| Crystal | Space group | System | Method | Remark | Result | observed |
|---|---|---|---|---|---|---|
| orthorhombic In3AlN2Sb2 | Pmm2, no. 25 | - | DFT (r2SCAN) | - | V/N 22.0 Å^3/atom | - |
| In2Si2O7 | P21/c | - | DFT-PBEsol | - | calculated band-gap energy 2.83 eV | - |
| tetragonal Ru2CoPt4Cu | P4/mmm, no. 123 | (001) plane strained biaxially by -1% | hybrid DFT (HSE06) | - | magnetization M 0.99 μ_B/atom | - |
| trigonal W3TaS2Se4Te2 | P3m1, no. 156 | - | r²SCAN+D3(BJ) | - | density of states N(E) averaged over approximately E_F ± 0.4 eV 0.291 states/eV per atom | - |
| monoclinic BePbPSb | Cc, no. 9 | keeping the BeSnPSb lattice | DFT (r2SCAN) | - | Θ_D (elastic) 273.5 K | - |
| epsilon-TaN | P-62m, no. 189 | +1% uniaxial strain parallel to [1-100] | MACE-MPA-0 (machine-learned potential) | - | strain-induced change in total energy 0.826 meV per atom; uniaxial tensile stress (negative in compression) 2.424 GPa | - |
| cubic SrTiO3 | Pm-3m | - | vdW-DF-C09 | - | V/N 11.9 Å^3/atom | volume 11.85 Å³/atom (diffraction) |
| ilmenite-type CdSnO3 | - | -2% uniaxial strain parallel to [11-20] | hybrid DFT (HSE06) | - | calculated smallest valence-to-conduction band gap at the same k-point 2.893 eV; strain-induced change in total energy 2.902 meV per atom; uniaxial tensile stress (negative in compression) -3.502 GPa | unstrained CdSnO3 (ilmenite, R-3): band gap 3.07 eV |
| trigonal RbInBiH | P3m1, no. 156 | - | TASK | - | electron band mass 0.06 mₑ | - |
| monoclinic NaNCO | Cm, no. 8 | - | hybrid DFT (HSE06) | doubtful: it includes the strain energy of another functional's geometry | formation energy per atom -0.92 eV/atom | - |
| tetragonal CaTiO3 | I4/m, no. 87 | - | hybrid DFT (HSE06) | - | calculated smallest valence-to-conduction band gap at the same k-point 5.307 eV | CaTiO3 (orthorhombic perovskite, Pnma): smallest direct gap 3.5 eV (Gamma-Gamma, approximate) |
| cubic Sc6In2N | Fm-3m, no. 225 | - | PET-OMat-S (machine-learned potential) | - | lowest ω_opt(Γ) (< 0 if imaginary) 103.5 1/cm | - |
| HfO | P-62m | - | DFT (LDA) | - | density of states N(E) averaged over approximately E_F ± 0.2 eV 0.035 states/eV per atom | - |
| tetragonal Mn8Ge | I4/mmm, no. 139 | (001) plane strained biaxially by -0.8% | DFT-PBEsol | - | density of states N(E) averaged over approximately E_F ± 0.2 eV 1.225 states/eV per atom; strain-induced change in total energy 1.342 meV per atom; average in-plane normal stress (+ tensile, − compressive) -2.435 GPa | - |
| trigonal Sc3Ni2Cu | P-3m1, no. 164 | (0001) plane strained biaxially by -2.4% | DFT (LDA) | - | density of states N(E) averaged over approximately E_F ± 0.4 eV 0.727 states/eV per atom | - |
| Sr2HfTiO6 | Fm-3m | at 10 GPa | MACE-MPA-0 (machine-learned potential) | - | V/N 12.5 Å^3/atom | - |
| hexagonal Hf6HgBi2 | P-62m, no. 189 | - | DFT-PBEsol | without LO-TO splitting | highest phonon wavenumber at q = 0 (without LO–TO splitting) 175 1/cm | - |
| cubic TiCo4Cu | F-43m, no. 216 | - | EAM (force field) | - | lowest ω_opt(Γ) (< 0 if imaginary) -29.17 1/cm | - |
| monoclinic TaW5 | C2/m, no. 12 | - | hybrid DFT (HSE06) | - | density of states N(E) averaged over approximately E_F ± 0.2 eV 0.265 states/eV per atom; G_VRH 147.5 GPa; modulus of elasticity (Hill average) 381.8 GPa; Voigt-Reuss-Hill Poisson ratio ν_VRH 0.294; polycrystalline longitudinal elastic wave velocity v_l 5.172 km/s; transverse sound velocity v_t of the polycrystalline aggregate 2.795 km/s | - |
| rhombohedral SnB2VO6 | R-3, no. 148 | -0.8% uniaxial strain parallel to [0001] | SevenNet-l3i5 (machine-learned potential) | - | strain-induced change in total energy 0.157 meV per atom; uniaxial tensile stress (negative in compression) -0.567 GPa | - |
| monoclinic Fe2Pt2PdMn2Ni | C2/m, no. 12 | - | DFT (r2SCAN) | - | V/N 13.9 Å^3/atom | - |
| GeSb | R3m | on the lattice of SiSb | mBEEF | - | density of states N(E) averaged over approximately E_F ± 0.2 eV 0.053 states/eV per atom | - |
| MnIr4CuGa2 | P4/mmm | - | PBEsol+DMFT | not the ground state | maximum PM-phase persistent d-shell moment 3.485 Bohr magnetons; largest instantaneous d-shell moment m_inst 3.670 Bohr magnetons | - |
| orthorhombic YVIr2Sb2 | Pmn2_1, no. 31 | - | hybrid DFT (HSE06) | - | calculated band-gap energy 1.17 eV | - |
| tetragonal Ca4SnTe5 | I4/mmm, no. 139 | at 4.5 GPa | DFT (r2SCAN) | - | V/N 29.8 Å^3/atom | - |
| trigonal KPdAu3C6N6 | P312, no. 149 | - | DFT (r2SCAN) | - | V/N 18.4 Å^3/atom | - |
| MoSTe | P3m1 | on the lattice of TiSTe | r²SCAN+rVV10 | - | calculated band-gap energy 0.00 eV | - |
| Y2CuAgSe4 | C2/m | C2/m order with 100% unlike pairs | optB88-vdW | doubtful: it includes the strain energy of another functional's geometry | formation energy per atom -1.27 eV/atom | - |
| hexagonal YRu3AlSn | P6_3/mmc, no. 194 | - | DFT (r2SCAN) | - | V/N 18.2 Å^3/atom | - |
| triclinic C27H22N2O | P-1, no. 2 | - | DFT (LDA) | - | harmonic average of the effective mass of holes over crystal directions 2.548 mₑ | - |
| CO2-III | - | - | mTASK | - | calculated smallest valence-to-conduction band gap at the same k-point 10.14 eV | - |
| rhombohedral Pb2Si5C5Sn2 | R3m, no. 160 | - | MACE-MPA-0 (machine-learned potential) | - | V/N 17.6 Å^3/atom | - |